VNbO₄ (space group P2₁/c), v(O)⁰ center (next to 2 Nb and 1 V), vs. pure elements, 36 atoms/cell | PBEsol | formation energy 5.74 eV
KFeCl₃ (space group Pnma) | PBEsol | ΔHf -1.25 eV atom⁻¹
Ga₂NP (space group P3m1), Se(P) center, 1 in every 9 substituted | r2SCAN+SOC (remark: doubtful) | electronic DOS in a window of about ±0.4 eV centered on the Fermi energy 0.066 states/eV per atom
PbSbAsO₆ (space group P312), (112̄0) surface, 10.3 Å slab | PBEsol | average nearest-neighbor distance ⟨dNN⟩ 1.912 Å | film thickness t from the outermost nuclear positions 10.08 Å | minimum distance between any two atoms 1.699 Å
θ-Al2O3 (space group C2/m) | r2SCAN+D3(BJ)-ATM | ΔHf -3.32 eV atom⁻¹ [experiment: Al2O3 (phase not stated): formation enthalpy = -1676 kJ/mol, or -3.474 eV/atom (298.15 K)]
SrHfZn₄Sb₄ (space group P2/m) | PBEsol | ΔHf -0.21 eV atom⁻¹
Nb (space group Im-3m), (110) surface, 11.5 Å film | PBE | electronic DOS in a window of about ±0.2 eV centered on the Fermi energy 1.316 states/eV per atom
3R-ZrCl₂ (space group R3m), two-dimensional crystal, N = 2 layers | PBE+D3(BJ) | calculated band gap 0.87 eV
tetragonal CrB | MACE-MPA-0 (machine-learned potential) | ΔHf -0.54 eV atom⁻¹ [experiment: CrB (Cmcm): formation enthalpy = -75.31 kJ/mol (298 K)]
zinc blende Si₀.₅Ge₀.₅, (110) surface, d_slab = 9.9 Å, hydrogen termination | PBE | conduction band minimum below the vacuum level 3.44 eV
GaS, Se(S) center in a sheet, 1 in every 18 substituted | PBE | calculated max. energy gap near EF 2.665 eV | calculated occupied-unoccupied gap 2.665 eV
PdSe2 (space group Pa-3), (010) surface, 9.5 Å film | PBEsol | vacuum work function 4.81 eV [experiment: PdSe2 (puckered pentagonal layered, Pbca): work function = 4.88 eV (film, 20 layers, Kelvin probe force microscopy)]
CdHgAsI (space group R3m), I(Hg)⁰ center, vs. pure elements, 28 atoms/cell | WC (remark: doubtful: it includes the strain energy of another functional's geometry) | formation energy -0.55 eV
Si₆C₅Ge (space group P1), Sb(Ge) center, 1 in every 4 substituted | PBEsol | substitution energy 2.15 eV
rutile GeO₂ (space group P4₂/mnm), V(O)⁰ center, cell size N_atoms = 24 | PBE | average nearest-neighbor outward relaxation at the defect site -0.036 Å | max. displacement of host atoms 0.105 Å
HfSnS₂Se₂ (space group P3m1), In(Sn) center, 1 in every 4 substituted | LDA (remark: doubtful: the moment doesn't fit the electron count, so bands are partly filled on this k-mesh) | M_tot per cell 0.778 μB | maximum spin magnetic moment on a single atom 0.112 μB
wurtzite ZnSe (space group P63mc), (10-10) surface, 14.0 Å film | PBEsol | conduction band minimum below the vacuum level 4.26 eV [experiment: ZnSe (cubic, F-43m): electron affinity = 4.09 eV]
GaAl₂B₃N₆ (space group Cm), V(B)⁰ center (site 2 of 3), cell size N_atoms = 36 | PBEsol (remark: doubtful: the moment doesn't fit the electron count, so bands are partly filled on this k-mesh) | M_tot per cell 0.804 μB | maximum spin magnetic moment on a single atom 0.285 μB
GeSi₂N₄ (space group P2₁/m), Nᵢ⁰ center, vs. pure elements, 28 atoms/cell | r2SCAN (remark: doubtful: it includes the strain energy of another functional's geometry) | formation energy 4.93 eV
In₂Ga₂AlAs₅ (space group R3m), (112̄0) surface, 8.4 Å slab | PBE | conduction band minimum below the vacuum level 3.95 eV
LiAlO₂ (space group P4₁2₁2), (001) surface, 7.8 Å slab | RPBE | calculated band gap 3.92 eV
ordered Zr₀.₅Ti₀.₅Re₂ (space group P6₃mc) | PET-OMat-S (machine-learned potential) | ΔHf -0.30 eV atom⁻¹
GeTe, thin (112̄0)-oriented layer, ca. 8 Å thick, outermost germanium exchanged for lead | PBE | calculated band gap 0.55 eV
wurtzite MgO, V(Mg)⁰ center, 36-atom simulation cell, Mg-rich chemical potentials | PBE | formation energy 8.52 eV
Al₅Ga₃B₂As₁₀ (space group R3m) | PET-OMat-S (machine-learned potential) (remark: doubtful: the cell and its end members may not have kept one structure) | Ga₄BAs₅–Al₄BAs₅ mixing energy (R3m endmembers as reference) 0.801 meV per atom
rutile-type ZrO2 (space group P42/mnm), (001) surface, 8.2 Å film | PBE | valence band maximum below the vacuum level 5.18 eV
phenacite-type Ge₃N₄ | r2SCAN | unit cell dimension a 8.052 Å | c 3.083 Å | density 5.256 g/cc | average nearest-neighbor distance ⟨dNN⟩ 1.836 Å | minimum distance between any two atoms 1.833 Å [experiment: a = 8.038, c = 3.074 Å (powder); Ge3N4 (rhombohedral, R-3): density = 5.25 g/cm³ (pycnometry)]
O3-type NaCrS₂ (space group R3̄m), V(Na)⁰ center, vs. pure elements, 28 atoms/cell | r2SCAN | formation energy 2.90 eV
Pb₂SnSe₃ (space group Immm), (100) surface, 4.3 Å slab | HSE06 | calculated lowest direct band-gap energy E_dir 2.171 eV [experiment: Pb2SnSe3 (alloy, Fm-3m): band gap = 0.1 eV (film, doped, 2 K, infrared Landau-level magneto-spectroscopy)]
HfTiO4 (space group P21), (001) surface, 10.2 Å film | PBEsol | conduction band minimum below the vacuum level 1.68 eV
NbP (space group I4₁md), (100) surface, 8.4 Å slab | PBE | surface energy 2.69 J/m²
Hg₆SeTe₅ (space group Cm), (010) surface, 6.8 Å slab | PBE+D3 | conduction band minimum below the vacuum level 4.07 eV